According to HSE06, tetragonal SrCaO(O₂) in P4/nmm, #129 has a calculated Eg (direct) of 4.51 eV and a calculated band gap including spin-orbit coupling of 4.49 eV. At the HSE06 level, tetragonal CsTaN₂ in I4̄2d, #122 shows a calculated Eg (direct) of 3.26 eV and a calculated band gap including spin-orbit coupling of 3.14 eV. Measurements on CsTaN2 (Fd-3m) find a band gap of 2.2 eV (powder, diffuse reflectance).